{"formula": "TiVFeCo", "sg": "F-43m", "xc": "PBEsol+DMFT", "maximum dynamically screened moment of a d shell in the paramagnetic state [μB]": 0.710, "instantaneous d-shell moment (maximum over sites) [μB]": 1.964}
{"formula": "NbMo4SSe9", "sg": "No. 8", "xc": "r2SCAN+D3(BJ)", "a [angstrom]": 5.776, "b [angstrom]": 16.64, "cell length c [angstrom]": 6.610, "theoretical density [g cm⁻³]": 6.656, "nearest-neighbor distance averaged over all atoms [angstrom]": 2.496, "conventional unit cell angle β [°]": 106.7}
{"formula": "MgPt6Al intermetallic", "sg": "No. 123", "case": "neutral Al monovacancy (V_{Al}), 32-atom cell, from the pure elements", "xc": "PET-OMat-S (machine-learned potential)", "energy of formation [eV]": 3.42}
{"formula": "rubidium potassium calcium hydride (RbKCaH4)", "sg": "No. 107", "case": "(100) surface, 6.6 Å film", "xc": "PET-OMAD-S (machine-learned potential)", "surface energy σ [J/m²]": 0.28}
{"formula": "lanthanum iron aluminum oxide (La2FeAlO6)", "sg": "No. 87", "case": "(100) surface, 10.8 Å film", "xc": "r2SCAN+rVV10", "remark": "not the ground state", "E_vac − E_VBM [eV]": 5.35}
{"formula": "tetradymite-type Sb2SeTe2", "case": "Mo on the Sb site (Mo_{Sb}), 1 in 14", "xc": "PBEsol+DMFT", "maximum dynamically screened moment of a d shell in the paramagnetic state [μB]": 2.685, "instantaneous d-shell moment (maximum over sites) [μB]": 2.974}
{"formula": "TiPd3 intermetallic", "sg": "No. 139", "case": "(100) surface, 9.7 Å film", "xc": "DFT-LDA", "remark": "doubtful: it includes the strain energy of another functional's geometry", "surface energy σ [J/m²]": 2.45}
{"formula": "tantalum cobalt phosphide (TaCo2P2)", "sg": "No. 164", "case": "As on the P site (As_{P}), 1 in 12", "xc": "DFT (PBEsol)", "average DOS within approximately ±0.4 eV of the Fermi level [states/eV per atom]": 0.579}
{"formula": "strontium magnesium rhodium arsenide (Sr2MgRh4As3)", "sg": "No. 21", "case": "Sn on the As site (Sn_{As}) (4-fold site), 1 in 9", "xc": "DFT (r2SCAN)", "average DOS within approximately ±0.4 eV of the Fermi level [states/eV per atom]": 0.459}
{"formula": "copper antimonide (Cu8Sb)", "sg": "No. 139", "case": "neutral B in an interstitial position (B_{i}), 27-atom cell", "xc": "DFT-LDA", "average DOS within approximately ±0.4 eV of the Fermi level [states/eV per atom]": 0.296}
{"formula": "La4Sn3PbO4", "sg": "I4mm", "xc": "DFT (r2SCAN)", "mixing energy relative to LaSnO and LaPbO in the P4/nmm structure [meV per atom]": 1.793}
{"formula": "Ti2V2C3N", "sg": "No. 166", "case": "neutral interstitial N (N_{i}), 32-atom cell, from the pure elements", "xc": "DFT (r2SCAN)", "energy of formation [eV]": 3.81}
{"formula": "dicerium trisulfide", "case": "(001) film, about 8 Å thick, with Te for the outermost S", "xc": "DFT (PBEsol)", "theoretical E_gap [eV]": 0.00}
{"formula": "α-beryllia", "case": "Ru on the Be site (Ru_{Be}), 25% Ru", "expt.": "undoped BeO (wurtzite, P63mc): band gap = 10.6 eV", "xc": "HLE17", "theoretical max. energy gap near E_F [eV]": 1.358, "theoretical E_gap (HOMO-LUMO) [eV]": 0.361}
{"formula": "CoSi4", "sg": "P3121", "case": "neutral Co vacancy, 30-atom cell, Si-rich", "xc": "rSCAN", "remark": "doubtful: it includes the strain energy of another functional's geometry", "energy of formation [eV]": 2.91}
{"formula": "Mg5Rh4In intermetallic", "sg": "No. 123", "case": "(110) surface, 4.4 Å film", "xc": "DFT (PBEsol)", "average DOS within approximately ±0.2 eV of the Fermi level [states/eV per atom]": 1.310}
{"formula": "Co2NiGa3 intermetallic", "sg": "No. 123", "case": "Fe on the Co site (Fe_{Co}), 1 in 8", "xc": "PET-OMat-S (machine-learned potential)", "energy of substitution [eV]": 0.31}
{"formula": "ordered LaSe0.5S1.5", "sg": "No. 7", "xc": "vdW-DF-cx", "remark": "doubtful: the gap is so narrow that the bands may be crossed or inverted", "theoretical E_gap [eV]": 0.12}
{"formula": "cesium scandium sulfide (CsScS2)", "sg": "No. 160", "case": "(11-20) surface, 13.4 Å film", "xc": "DFT (PBEsol)", "theoretical lowest direct bandgap [eV]": 1.740}
{"formula": "Ba4Pd3Cu intermetallic", "sg": "No. 25", "case": "Li on the Pd site (Li_{Pd}) (site 1 of 3), 1 in 12", "xc": "HSE12", "average DOS within approximately ±0.4 eV of the Fermi level [states/eV per atom]": 0.429}
{"formula": "ZrNi4Cu intermetallic", "sg": "No. 216", "case": "neutral Ni on the Cu site (Ni_{Cu}), 24-atom cell", "xc": "DFT (PBEsol)", "average DOS within approximately ±0.4 eV of the Fermi level [states/eV per atom]": 0.870}
{"formula": "W2ReS4Se2", "sg": "Cm", "case": "sheet, 1 layer", "xc": "SG4", "average DOS within approximately ±0.2 eV of the Fermi level [states/eV per atom]": 0.597}
{"formula": "lithium palladium antimonide (Li2PdSb)", "sg": "No. 216", "case": "neutral Pd on the Li site (Pd_{Li}) (next to 4 Li and 4 Pd), 32-atom cell, from the pure elements", "xc": "PET-OMAD-S (machine-learned potential)", "energy of formation [eV]": 0.70}
{"formula": "calcium tin sulfide (CaSn2S3)", "sg": "No. 139", "case": "(110) surface, 11.4 Å film", "xc": "optB88-vdW", "E_vac − E_VBM [eV]": 4.42}